Calculated properties

[PET-OMat-S (machine-learned potential)] Ta6CN2 (space group C2/m), +2.4% biaxial strain in the (001) plane: V/N = 13.9 Å³/atom
[r²SCAN] vacancy-ordered double perovskite Cs2TeCl6, +2% isotropic strain within the (001) plane: theoretical electronic band gap = 2.83 eV [experimental value: unstrained Cs2TeCl6 (Fm-3m): optical gap 3.15 eV (powder, 300 K, UV-vis absorption)]
[DFT-LDA] SnSi2GeO8 (space group C2): V/N = 14.1 Å³/atom
[PET-MAD-S 1.6 (machine-learned potential)] ordered In0.75Ga0.25Sb (space group R3m): V/N = 33.5 Å³/atom
[SevenNet-0 (machine-learned potential)] Co3Cu4Ti (space group P3m1): formation energy from the elements = 0.07 eV atom⁻¹
[PET-MAD-S 1.6 (machine-learned potential)] PbFCl-type BaFI: formation energy from the elements = -3.31 eV atom⁻¹
[GGA-PBE] LaScCu2O4 (space group C2/m): V/N = 15.7 Å³/atom
[PET-OMat-S (machine-learned potential)] CrIr3Si4 (space group R3): V/N = 13.6 Å³/atom
[GGA-PBE] Pb4Ga (space group I4/mmm): softest optical mode frequency at q = 0 (negative if unstable) = -78.38 1/cm
[r²SCAN+D3(BJ)] TiSnSe4 (space group P2/m), -1% isotropic strain within the (100) plane: longest Sn bond length in the first coordination shell = 2.720 angstrom, strain along the (100) plane normal = 1.302 %
[HSE06@PBE] fluorite CaF2, (001)-plane biaxial strain: -3%, cell clamped out of plane: theoretical direct band gap = 10.04 eV [experimental value: unstrained CaF2 (fluorite, Fm-3m): smallest direct gap 11.7 eV (single crystal, Γ15-Γ1 interband transition, above exciton peak, reflection spectra)]
[BLYP] ordered Ge0.5Si0.5O2 (space group P321), P = 9 GPa: directional harmonic mean hole mass ⟨1/mh*⟩⁻¹ = 1.843 m_e
[r²SCAN] TiPt4Al (space group F-43m): V/N = 16.5 Å³/atom
[MACE-MPA-0 (machine-learned potential)] FeCoNi (space group I4mm), P = 12 GPa: V/N = 10.6 Å³/atom
[HSE03] MgGa2SiO6 (space group P-6m2), P = 1.5 GPa: theoretical direct band gap = 1.877 eV
[r²SCAN] Ta6NbC7 (space group Immm): unit cell dimension a = 3.154 angstrom, b = 4.469 angstrom, lattice parameter c = 22.10 angstrom, calculated density = 13.46 g/cm3, mean nearest-neighbour distance = 2.226 angstrom, shortest Ta–neighbor distance in the first coordination shell = 2.218 angstrom